DFT results

KIrAu<sub>3</sub>C<sub>6</sub>N<sub>6</sub> in #149
functional: r2SCAN
ΔH<sub>f</sub>: 0.18 eV per atom

TaV<sub>3</sub>Cu<sub>2</sub> in #2
functional: r2SCAN
ΔH<sub>f</sub>: 0.06 eV per atom

Mg6TiO8 in Fm-3m
functional: r2SCAN
ΔH<sub>f</sub>: -3.09 eV per atom

sodium tantalum oxide in #63
functional: PBEsol
ΔH<sub>f</sub>: -2.73 eV per atom
measured: NaTaO3 (orthorhombic perovskite, Pnma): formation enthalpy = -1378 kJ/mol (powder, 298 K, oxide melt solution calorimetry with thermochemical cycle)

IrTl<sub>2</sub>BiO<sub>8</sub> in #65
functional: LDA
remark: doubtful: it includes the strain energy of another functional's geometry
ΔH<sub>f</sub>: -0.98 eV per atom

CsGeH in #11
functional: r2SCAN
ΔH<sub>f</sub>: -0.22 eV per atom

TiW in P42/mmc
functional: r2SCAN
ΔH<sub>f</sub>: -0.01 eV per atom

Mn<sub>4</sub>CuAgGa<sub>2</sub> in #6
functional: PBEsol
ΔH<sub>f</sub>: 0.00 eV per atom

TiWS<sub>3</sub>Se in #160
functional: HSE06+D3(BJ)
ΔH<sub>f</sub>: -1.12 eV per atom

SnSeTe in #1
functional: HSE06+D3(BJ)
remark: doubtful: it includes the strain energy of another functional's geometry
ΔH<sub>f</sub>: -0.20 eV per atom

Pb<sub>2</sub>Ca<sub>2</sub>Sb<sub>2</sub>Se in #139
functional: PBEsol
ΔH<sub>f</sub>: -0.53 eV per atom

Ba<sub>2</sub>Ga<sub>3</sub>Al<sub>4</sub>Ge in #115
functional: rMS-RPBEl
remark: doubtful: it includes the strain energy of another functional's geometry
ΔH<sub>f</sub>: -0.37 eV per atom

Rb2ScSbS4 in P2/m
functional: SevenNet-0 (machine-learned potential)
ΔH<sub>f</sub>: -1.18 eV per atom

CaLaFe<sub>4</sub>Ge<sub>4</sub> in #123
functional: vdW-DF2
remark: doubtful: it includes the strain energy of another functional's geometry
ΔH<sub>f</sub>: -0.20 eV per atom

Sc<sub>3</sub>BN<sub>4</sub> in #187
functional: LDA
remark: doubtful: it includes the strain energy of another functional's geometry
ΔH<sub>f</sub>: -1.26 eV per atom

CaPb<sub>2</sub>Te<sub>3</sub> in #71
functional: PBEsol
ΔH<sub>f</sub>: -0.79 eV per atom